Calculated properties

DFT-PBEsol predicts that TaNbW6 in Pmmm has a volume of 16.1 Å³/atom. DFT (r2SCAN) gives Mg₂GeSiN₄ in Pmn2₁, No. 31 a volume of 11.1 Å³/atom. DFT (r2SCAN) gives Ta₆W₅Mo in Immm, No. 71 a volume of 16.8 Å³/atom. DFT (r2SCAN) gives Ti6CN2O3 in C2/m a volume of 9.8 Å³/atom. DFT-PBEsol gives Pb₂CdSeTe₂ in C2/m, No. 12 a volume of 29.7 Å³/atom. rev-vdW-DF2 gives rock-salt tin telluride a volume of 33.5 Å³/atom. When it is measured, the volume is 31.55 Å³/atom (diffraction). DFT (r2SCAN) gives PdNiAu2Sn6 in P21/c a volume of 21.9 Å³/atom. DFT (r2SCAN) predicts that Cs₄CuAgAs₂ in C2/m, No. 12 has a volume of 36.1 Å³/atom. PET-OMAD-S (machine-learned potential) gives Y2Cu4Al3Ga in Amm2 a volume of 16.9 Å³/atom. hybrid DFT (HSE06) predicts that V₆WMn in P4/mmm, No. 123 has a volume of 13.0 Å³/atom. DFT (r2SCAN) gives La₂OSe₂ in Cmcm, No. 63 a volume of 24.9 Å³/atom. DFT-PBEsol gives AuNi₃Sn₃ in Cm, No. 8 a volume of 16.9 Å³/atom. hybrid DFT (HSE06) gives ZnGePAs in I2₁2₁2₁, No. 24 a volume of 21.3 Å³/atom. DFT-PBEsol predicts that MgBeGe₂P₄ in I4̄, No. 82 has a volume of 19.5 Å³/atom. DFT-PBEsol predicts that SrMgGe in Pnma, No. 62 has a volume of 25.1 Å³/atom. DFT (r2SCAN) gives NdRu₂Ge₂ in I4/mmm, No. 139 a volume of 18.3 Å³/atom.